According to r2SCAN, KHf₈C₂N₈ (P2/m) has a crystallographic density Dx of 10.00 g/cc, an energy relative to the most stable decomposition products of 42 meV atom⁻¹, a cohesion energy of 7.20 eV atom⁻¹ and a Fermi-level density of states of 0.08 per eV per atom.

According to r2SCAN, ScPtIn(112̄1) (P6̄2m) has a r2SCAN molecular adsorption energy of CH₄ of -0.20 eV.

According to PBEsol, Sc₃Hf₃Ru₈Bi₂ (Pm3̄m) has a heat of formation of -0.50 eV atom⁻¹.

At the r2SCAN level, TaRhGe (Pnma) shows a calculated energy band gap of 0.00 eV.

At the r2SCAN level, ordered Mg₀.₇₅Cd₀.₂₅O (Cmmm) shows a total magnetic moment per atom of 0.00 μB per atom.

At the r2SCAN level, La₂Pd₆B (R3̄m) shows a crystallographic density Dx of 9.79 g/cc, an energy relative to the most stable decomposition products of 10 meV atom⁻¹, a cohesion energy of 5.06 eV atom⁻¹ and a Fermi-level density of states of 0.24 per eV per atom.

According to r²SCAN+rVV10, MoCuCd₆As₁₆ (I222) has a volume per atom of 23.6 Å³ per atom.

According to r²SCAN+rVV10, CdSe (Fm-3m) has a bulk elastic modulus of 74 GPa. Experiment gives CdSe (Fm-3m) a bulk modulus of 74 GPa (6-coordinate, high-pressure phase).

According to r2SCAN, Na₃CuNb₄O₁₂ (P1̄) has a total magnetic moment per atom of 0.00 μB per atom.

At the r2SCAN level, La₂IrTa₃O₁₂(31̄2̄1) (P3̄1m) (remark: may be polar) shows a surface energy of 1.19 J m⁻².

At the r2SCAN level, Ca₆HfO₈ (Fm3̄m) shows a crystallographic density Dx of 4.20 g/cc, an energy relative to the most stable decomposition products of 12 meV atom⁻¹ and a cohesion energy of 6.12 eV atom⁻¹.

At the HSE06+D3 level, NiInSb2 (I-42d) shows a total magnetic moment per atom of 0.00 μB per atom.

At the an estimate of Ce³⁺'s light (r²SCAN+U ΔSCF and a learned potential's force constants) level, Li₂SrSiO₄ (I4̄2m) shows an estimated Stokes shift of the Ce³⁺ emission of 0.17 eV and a predicted full width at half maximum of each of the two Ce³⁺ emission sub-bands at 300 K of 174 meV.

According to r2SCAN, AuZnAl (F4̄3m) has a heat of formation of -0.31 eV atom⁻¹.

According to r2SCAN, ScNiGa₅ (P4/mmm) has a bulk elastic modulus of 98 GPa.

According to r2SCAN, CaTa₂O₆ (Amm2) has a heat of formation of -3.24 eV atom⁻¹.

According to HSE06+D3, B₁₅PN₁₆ (C2) has a crystallographic density Dx of 2.40 g/cc and an energy relative to the most stable decomposition products of 71 meV atom⁻¹.

According to r²SCAN+rVV10, the point defect Agᵢ in Cd₁₄GeTe₁₆ (P4̄2m) has a relaxation volume of one Ag interstitial of 17.6 Å^3 and a M_tot(host cell + one Ag atom) − M_tot(host cell) of 0.00 Bohr magnetons.

At the r2SCAN level, Ho2Zn6Si3 (P-62m) shows a volume per atom of 17.0 Å³ per atom.

At the r2SCAN level, Pd₄AgZnI (P4/mmm) shows a total magnetic moment per atom of 0.00 μB per atom.

According to band alignment in G0W0 (on r²SCAN's bands), the (110) surface of LiBa3LaTeO8 (Cmcm) (remark: the crystal distorts in a learned potential) has an ionisation potential of the most stable crystal face from one-shot GW of 4.78 eV and an electron affinity χ at the G_0W_0 level of -0.13 eV.

According to r2SCAN, NiSO₄ (Cmcm) has a bulk elastic modulus of 95 GPa.

At the r2SCAN level, Ta3V2BeSi3 (P63/mcm) shows a crystallographic density Dx of 9.95 g/cc, an energy relative to the most stable decomposition products of 29 meV atom⁻¹, a cohesion energy of 6.27 eV atom⁻¹ and a Fermi-level density of states of 0.42 per eV per atom.

At the r2SCAN level, BaCa2Ru4Si4 (I4mm) shows a total magnetic moment per atom of 0.00 μB per atom.